According to HSE, Pd3ZnO6 [Cmmm] (-1.5% uniaxial strain along [010], other dimensions held) has an onset of strong absorption (10 per μm) of 2.737 eV, a reflectance at 589 nm of 28.67 %, a refractive index at 589 nm of 3.282, an extinction coefficient at 589 nm of 0.262, a refractive index at 193 nm of 1.823 and an extinction coefficient at 193 nm of 1.318.
According to r²SCAN, Ni1 V1 [P4/mmm] has a formation energy of -0.18 eV/atom.
At the r²SCAN level, Au1 Cu4 Rh1 [Pmmm] (biaxially strained by -3% in the (001) plane) shows a lattice constant a of 2.680 Å, a lattice constant b of 3.289 Å, a lattice constant c of 8.721 Å, a density of 11.97 g/cm³, a mean distance to the nearest neighbour of 2.528 Å and a shortest distance from Au to its first shell of neighbours of 2.675 Å.
At the r2SCAN0 level, AlGaS2Te [Pmm2] shows a calculated band gap of 4.12 eV.
According to r²SCAN, NaLaTi2O6 [P4/mmm] (+2% biaxial strain in the (100) plane) (remark: doubtful) has a hole mass (harmonic mean over directions) of 1.224 m_e.
At the GGA-PBEsol level, Au2 Co1 Cu1 Ge2 [Immm] shows a density of 12.23 g/cm³, a mean distance to the nearest neighbour of 2.523 Å, a lattice constant a of 3.604 Å, a lattice constant b of 4.051 Å, a lattice constant c of 12.31 Å and a mean distance from the Ge site to its 9 nearest neighbours of 2.625 Å.
According to GGA-PBEsol, triiron aluminide (Fe3Al) [I4/mmm] (spin-paired calculation) has a density of states within about 0.2 eV of the Fermi level of 2.168 states/eV per atom and an energy relative to the ferromagnetic start of 255.6 meV per Fe atom.
At the GGA-PBEsol level, N2 Na2 Ti1 [P-3m1] (with the lattice vectors of Cu2TiN2) shows a Poisson's ratio (Hill average) of 0.291, a longitudinal speed of sound in a polycrystal of 6.855 km/s, a transverse speed of sound in a polycrystal of 3.718 km/s and an elastic Debye temperature of 575.3 K.
At the GGA-PBEsol level, Br7 Cs1 Y2 [Cmmm] shows a formation energy of -2.04 eV/atom.
At the SOGGA level, As1 Sc4 Se1 Te2 [I4/mmm] shows a density of states within about 0.2 eV of the Fermi level of 0.477 states/eV per atom.
At the HSE06+BSE level, Cl4 F2 Sn1 Tl2 [C2/m] (biaxially strained by -1% in the (001) plane) shows a binding energy of the lowest direct exciton of 0.920 eV and a refractive index at 589 nm with excitons of 2.143.
According to HSE03, Co1 Ti1 V3 Zr1 [R3m] has a density of states within about 0.2 eV of the Fermi level of 0.407 states/eV per atom.
At the GGA-PBEsol level, Hf2CoIn [P4/mmm] shows an elastic constant C12 of 87.78 GPa, an elastic constant C13 of 100.7 GPa, an elastic constant C33 of 171.8 GPa, an elastic constant C44 of 19.44 GPa, a largest spin moment on one atom of 0.746 μB and a Poisson's ratio (Hill average) of 0.385.
At the PET-OMAD-S (machine-learned potential) level, tantalum digermanide (TaGe2) [Pnma] (uniaxial strain ε = +0.5% along [100]) shows a volume of 16.6 Å³/atom. Experimentally, unstrained TaGe2 (P6222) has a volume of 15.79 Å³/atom (diffraction).
At the AM05+U level, K1 Rb1 Se1 Zn1 [F-43m] shows a lowest optical phonon at the zone centre (negative if imaginary) of 55.20 cm⁻¹.
According to GGA-PBEsol, Al2 C2 Hf3 Ta1 [P-6m2] has a calculated band gap of 0.00 eV.
According to GGA-PBEsol, Br3 Cd3 Sb1 [Pm] has a hole mass (harmonic mean over directions) of 0.184 m_e.
According to GGA-PBEsol, Ba3 Ga1 In2 Mg3 [P-62m] (biaxially strained by +1% in the (11-20) plane) has a density of states within about 0.2 eV of the Fermi level of 0.849 states/eV per atom, an energy relative to the unstrained cell of 0.859 meV/atom and a mean in-plane stress, positive in tension of 0.470 GPa.
According to r²SCAN, B3 Co2 [P63/mmc] has a formation energy of -0.05 eV/atom.
At the r²SCAN level, Al5 Ru1 Ti1 [P4/mmm] (biaxially strained by -2% in the (001) plane) shows a lattice constant a of 4.032 Å, a lattice constant c of 6.718 Å, a density of 4.316 g/cm³, a mean distance to the nearest neighbour of 2.556 Å, a shortest distance from Ru to its first shell of neighbours of 2.455 Å and a longest distance from Ru to its first shell of neighbours of 2.455 Å.
According to BLYP+U+D4, Mg1 Se4 Zn3 [Cm] (Cm ordering, 46% unlike pairs) has a calculated band gap of 1.60 eV.
According to HSE, Ba1 Zn2 [Imma] has an elastic Debye temperature of 129.3 K.
According to rev-vdW-DF2, WMo3S6Se2 [Imm2] has a formation energy of -0.92 eV/atom.
According to HSE, VPd2 [Immm] (-1% biaxial strain in the (010) plane) has a density of states within about 0.2 eV of the Fermi level of 0.603 states/eV per atom, a mean Fermi velocity of 5.577 10⁵ m/s, an energy relative to the unstrained cell of 1.818 meV/atom and a mean in-plane stress, positive in tension of -2.123 GPa.